{"formula": "HgCrF5", "sg": "C2/c", "xc": "r²SCAN+U", "magnetic moment [μB/atom]": 0.00}
{"formula": "InGeTe2", "sg": "R-3m", "xc": "the RPA on formation and cohesion (on PBEsol's orbitals)", "RPA cohesive energy [eV/atom]": 2.73, "ΔEf^RPA [eV/atom]": -0.15}
{"formula": "Mn2PtGa2", "sg": "R-3m", "xc": "r²SCAN+rVV10", "magnetic moment [μB/atom]": 0.00}
{"formula": "CrPS", "sg": "P213", "xc": "PBE", "volume per atom [Å^3/atom]": 16.3}
{"formula": "KLu2AuO4", "sg": "P-3m1", "xc": "r2SCAN", "crystallographic density Dx [g cm⁻³]": 8.76, "energy relative to competing phases [meV atom⁻¹]": 57, "cohesion energy [eV/atom]": 5.75}
{"formula": "SrCuSeF", "sg": "P4/nmm", "xc": "r2SCAN", "crystallographic density Dx [g cm⁻³]": 5.70, "energy relative to competing phases [meV atom⁻¹]": -14, "cohesion energy [eV/atom]": 4.53}
{"formula": "La3Pd3Bi2Sb", "sg": "Cmc21", "case": "nonmagnetic calculation", "xc": "r2SCAN", "ΔEf [eV/atom]": -1.12}
{"formula": "Co3FeS8", "sg": "R-3", "xc": "r2SCAN", "ΔEf [eV/atom]": -0.46}
{"formula": "Na3Ni2SbO6", "sg": "C2/m", "xc": "r2SCAN", "crystallographic density Dx [g cm⁻³]": 5.19, "energy relative to competing phases [meV atom⁻¹]": -45, "cohesion energy [eV/atom]": 4.33}
{"formula": "Cs2MgSn", "sg": "Cmcm", "xc": "mBJ", "theoretical mBJ band gap [eV]": 0.72}
{"formula": "Ni2Sn3As3", "sg": "R-3", "xc": "r2SCAN", "crystallographic density Dx [g cm⁻³]": 6.99, "cohesion energy [eV/atom]": 3.61, "density of states at the Fermi level [per eV per atom]": 0.32}
{"formula": "Na3VNF5", "sg": "P-1", "xc": "r²SCAN+U", "volume per atom [Å^3/atom]": 13.8}
{"formula": "Lu(OH)3 (lutetium hydroxide)", "sg": "P63/m", "xc": "r2SCAN", "volume per atom [Å^3/atom]": 8.2}
{"formula": "Co5Ga3", "sg": "P4/mmm", "case": "double counting: fixed, kelvin: 300", "xc": "PBEsol+DMFT at 300 K with a fixed double counting", "DMFT magnetic-ion character of the band-edge states (lesser of the two edge values, 0 if there is no gap or a broad band defines it) [%]": 0.0}
{"formula": "MnPCl8", "sg": "P42/n", "xc": "PBE", "maximum local magnetic moment [μ_B]": 3.30, "saturation magnetic polarisation Js [T]": 0.12, "E(lowest non-FM order) − E(FM) [meV per magnetic atom]": 0.0}
{"formula": "Sr2Hf2Te5Se", "sg": "Pmc21", "xc": "r²SCAN+rVV10", "volume per atom [Å^3/atom]": 30.7}
{"formula": "double perovskite Ca2FeWO6", "xc": "r2SCAN", "crystallographic density Dx [g cm⁻³]": 5.94, "energy relative to competing phases [meV atom⁻¹]": 17, "cohesion energy [eV/atom]": 6.05, "density of states at the Fermi level [per eV per atom]": 0.10}
{"formula": "Cr2Mn2Ge2C", "sg": "I4/mmm", "xc": "r²SCAN+rVV10", "maximum local magnetic moment [μ_B]": 3.59, "saturation magnetic polarisation Js [T]": 0.00, "Fermi-level spin polarization magnitude [%]": 0.0, "E(lowest non-FM order) − E(FM) [meV per magnetic atom]": -42}
{"formula": "BaSrGaTaO6", "sg": "F-43m", "xc": "r2SCAN", "volume per atom [Å^3/atom]": 12.7}
{"formula": "cubic perovskite cesium magnesium chloride", "sg": "Pm-3m", "xc": "HSE06", "theoretical smallest direct gap [eV]": 5.84, "observed": "CsMgCl3 (P63/mmc): band gap = 8.5 eV"}
{"formula": "NaLi3Cl4", "sg": "Pm-3m", "xc": "r2SCAN", "ε_elec from r2SCAN": 2.68}
{"formula": "Ta6Ni16Si7", "sg": "Fm-3m", "xc": "r2SCAN", "crystallographic density Dx [g cm⁻³]": 10.67, "energy relative to competing phases [meV atom⁻¹]": -72, "cohesion energy [eV/atom]": 5.97, "density of states at the Fermi level [per eV per atom]": 0.59}
{"formula": "Ti2MnCo", "sg": "Fm-3m", "xc": "r2SCAN", "ΔEf [eV/atom]": -0.27}
{"formula": "MnCuSb", "sg": "F-43m", "xc": "r2SCAN", "magnetic moment [μB/atom]": 0.00}